Q: What does vdW-DF-cx give for tetragonal neodymium aluminum germanide NdAlGe [I41md, tetragonal]?
A: The longitudinal sound speed is 5.11 km s⁻¹, the transverse speed of sound is 3.07 km s⁻¹ and the T_Debye is 360 K.

Experimentally, EuO (Fm-3m) has a Debye temperature of 350 K.
Q: What does r2SCAN+rVV10 give for rock-salt europous oxide?
A: The longitudinal sound speed is 4.77 km s⁻¹, the transverse speed of sound is 2.77 km s⁻¹ and the T_Debye is 362 K.

When Ba (Im-3m) is measured, the longitudinal speed of sound is 2080 m/s (295 K), the transverse speed of sound is 1.28 km/s and the Debye temperature is 113 K.
Task: estimate the PBEsol result for bcc elemental barium.
Answer: longitudinal sound speed 2.12 km s⁻¹, transverse speed of sound 1.26 km s⁻¹ and T_Debye 102 K

In experiments on CsBi2 (Fd-3m), the Debye temperature is 123 K (single crystal, calorimetric, low-temperature specific heat).
Q: What does PBE+D3 give for Laves phase CsBi2 [Fd-3m]?
A: The longitudinal sound speed is 2.39 km s⁻¹, the transverse speed of sound is 1.21 km s⁻¹ and the T_Debye is 121 K.

As measured, Bi2Se3 (R-3m) has a Debye temperature of 180 K.
Q: What does PBE+D3 give for rhombohedral bismuth triselenide [R-3m, rhombohedral]?
A: The longitudinal sound speed is 2.99 km s⁻¹, the transverse speed of sound is 1.75 km s⁻¹ and the T_Debye is 183 K.

Experiment gives NbC (Fm-3m) a Debye temperature of 761 K (calorimetric, per gram-atom basis, average or preferred value, low-temperature heat capacity).
Task: estimate the r2SCAN+rVV10 result for rock-salt NbC [Fm-3m].
Answer: longitudinal sound speed 8.84 km s⁻¹, transverse speed of sound 5.29 km s⁻¹ and T_Debye 775 K

In experiments on BaSn5 (P6/mmm), the Debye temperature is 182 K (roughly, from the low-temperature heat capacity, on a single crystal).
Task: estimate the r2SCAN+rVV10 result for hexagonal intermetallic BaSn5 [P6/mmm, hexagonal].
Answer: longitudinal sound speed 3.07 km s⁻¹, transverse speed of sound 1.57 km s⁻¹ and T_Debye 165 K

Experimentally, Li2Pd3B (P4332) has a Debye temperature of 221 K (cubic, calorimetric, low-temperature fit, normal state at 7 T, heat capacity).
Task: estimate the rVV10 result for cubic lithium palladium boride Li2Pd3B [P4332, cubic].
Answer: longitudinal sound speed 4.66 km s⁻¹, transverse speed of sound 2.02 km s⁻¹ and T_Debye 281 K

In the lab, MnB2 (P6/mmm) shows a Debye temperature of 630 K (calorimetric, low-temperature heat capacity).
Task: estimate the PBE result for AlB2-type manganese diboride.
Answer: longitudinal sound speed 9.11 km s⁻¹, transverse speed of sound 5.50 km s⁻¹ and T_Debye 908 K

Experiment gives InP (F-43m) a longitudinal speed of sound of 4.99 km/s, a transverse speed of sound of 3.1 km/s (zincblende, 300 K) and a Debye temperature of 321 K (zincblende, 0 K).
Q: What does rVV10 give for zinc-blende InP [F-43m]?
A: The longitudinal sound speed is 4.65 km s⁻¹, the transverse speed of sound is 2.55 km s⁻¹ and the T_Debye is 281 K.

Measurements on Ti2AlC (P63/mmc) find a longitudinal speed of sound of 8500 m/s (211 MAX phase), a transverse speed of sound of 5400 m/s (211 MAX phase) and a Debye temperature of 732 K (211 MAX phase, from elastic constants).
Task: estimate the optB88-vdW result for Ti2AlC MAX phase [P63/mmc, hexagonal].
Answer: longitudinal sound speed 8.47 km s⁻¹, transverse speed of sound 5.29 km s⁻¹ and T_Debye 721 K

As measured, CuInS2 (I-42d) has a Debye temperature of 273 K (roquesite, extrapolated to 0 K).
Task: estimate the AM05 result for chalcopyrite copper indium disulfide [I-42d, tetragonal].
Answer: longitudinal sound speed 4.77 km s⁻¹, transverse speed of sound 2.40 km s⁻¹ and T_Debye 287 K

Task: estimate the PBE+D3 result for rhombohedral lithium calcium osmium oxide LiCa3OsO6 [R-3c, rhombohedral].
Answer: longitudinal sound speed 6.00 km s⁻¹, transverse speed of sound 3.37 km s⁻¹ and T_Debye 487 K

Q: What does vdW-DF-cx give for tetragonal LiYF4 (lithium yttrium fluoride) [I41/a, tetragonal]?
A: The longitudinal sound speed is 5.44 km s⁻¹, the transverse speed of sound is 2.57 km s⁻¹ and the T_Debye is 371 K.

In experiments on TiN (Fm-3m), the longitudinal speed of sound is 9.4 km/s (Brillouin scattering), the transverse speed of sound is 5.72 km/s (Brillouin scattering) and the Debye temperature is 650 K.
Q: What does RPBE give for rock-salt titanium(III) nitride [Fm-3m, cubic]?
A: The longitudinal sound speed is 9.75 km s⁻¹, the transverse speed of sound is 5.82 km s⁻¹ and the T_Debye is 896 K.

Measurements on HfZn2 (Fd-3m) find a Debye temperature of 289 K (cubic Laves phase, MgCu2 type, polycrystal, calorimetric, at 0 K, zero field).
Task: estimate the r2SCAN+rVV10 result for cubic Laves phase HfZn2.
Answer: longitudinal sound speed 4.65 km s⁻¹, transverse speed of sound 2.72 km s⁻¹ and T_Debye 357 K

As measured, FeSe2 (Pnnm) has a Debye temperature of 366 K (calorimetric).
Task: estimate the rVV10 result for marcasite-type FeSe2 [Pnnm].
Answer: longitudinal sound speed 5.71 km s⁻¹, transverse speed of sound 3.51 km s⁻¹ and T_Debye 443 K

In experiments on YCo3B2 (P6/mmm), the Debye temperature is 573 K (calorimetric, specific heat).
Q: What does rev-vdW-DF2 give for hexagonal yttrium cobalt boride YCo3B2 [P6/mmm, hexagonal]?
A: The longitudinal sound speed is 7.20 km s⁻¹, the transverse speed of sound is 4.15 km s⁻¹ and the T_Debye is 620 K.

In experiments on Y (P63/mmc), the longitudinal speed of sound is 4.1 km/s (293 K), the transverse speed of sound is 2420 m/s (α) and the Debye temperature is 244.4 K (α, calorimetric, at 0 K).
Task: estimate the vdW-DF2 result for hcp yttrium [P63/mmc, hexagonal].
Answer: longitudinal sound speed 4.05 km s⁻¹, transverse speed of sound 2.28 km s⁻¹ and T_Debye 233 K

In experiments on LaV2Al20 (Fd-3m), the Debye temperature is 525 K (CeCr2Al20-type cubic, ceramic, calorimetric, heat capacity).
Q: What does PBEsol give for cubic intermetallic LaV2Al20 [Fd-3m, cubic]?
A: The longitudinal sound speed is 7.24 km s⁻¹, the transverse speed of sound is 4.31 km s⁻¹ and the T_Debye is 557 K.

Experiment gives Zr2Ni (I4/mcm) a longitudinal speed of sound of 4.3 km/s (tetragonal CuAl2-type, 300 K, ultrasonic sound velocity), a transverse speed of sound of 1.801 km/s (tetragonal CuAl2-type, 300 K, ultrasonic sound velocity) and a Debye temperature of 198 K (single crystal, from elastic constants, pulse-echo-overlap elastic constants at 4.2 K).
Q: What does optB88-vdW give for C16 Zr2Ni?
A: The longitudinal sound speed is 4.52 km s⁻¹, the transverse speed of sound is 1.62 km s⁻¹ and the T_Debye is 204 K.

Experimentally, CaO (Fm-3m) has a longitudinal speed of sound of 7.933 km/s (rock salt, 273 K, Hill average of single-crystal constants, ultrasonic pulse), a transverse speed of sound of 4.92 km/s (298 K) and a Debye temperature of 671 K (300 K, from elastic constants).
Q: What does BEEF-vdW give for lime (calcia)?
A: The longitudinal sound speed is 7.80 km s⁻¹, the transverse speed of sound is 4.74 km s⁻¹ and the T_Debye is 642 K.

Experiment gives HfV2 (Fd-3m) a Debye temperature of 187 K (Laves phase, calorimetric).
Task: estimate the SCAN result for cubic Laves phase HfV2.
Answer: longitudinal sound speed 3.99 km s⁻¹, transverse speed of sound 1.74 km s⁻¹ and T_Debye 230 K

In the lab, Ni2HfSn (Fm-3m) shows a Debye temperature of 280 K (Heusler).
Q: What does vdW-DF3-opt2 give for Heusler Ni2HfSn?
A: The longitudinal sound speed is 4.50 km s⁻¹, the transverse speed of sound is 2.10 km s⁻¹ and the T_Debye is 279 K.